Calculated properties

## SnGeS2Se2 (P2/m), sheet, 1 layer
HSE03 results
EA: 5.47 eV

## ordered Zr0.5Ti0.5O2 (110) (No. 26), 3.6 Å film
PBEsol results
surface energy γ: 0.41 J/m2

## Li5CuO2S (P4/mmm), neutral S vacancy, 36-atom cell, from the pure elements
AM05 results
remark: doubtful: it includes the strain energy of another functional's geometry
defect formation enthalpy ΔH_f: 4.75 eV

## ZnMgSiGeO6 (No. 146)
rigid-ion Morse (force field) results
volume per atom: 9.5 Å³ per atom

## ZrHfN2O (No. 8)
PBEsol results
remark: doubtful
effective mass of electrons: 2.35 mₑ

## MgSiO3 (No. 12)
revPBE results
effective mass of electrons: 0.44 mₑ

## CaFCl (11-20) (No. 194), 5.9 Å film
PBE+D3(BJ) results
ionisation energy: 6.66 eV

## beta-Si3N4
LDA results
volume per atom: 10.2 Å³ per atom
expt.: volume = 10.42 Å³/atom (diffraction)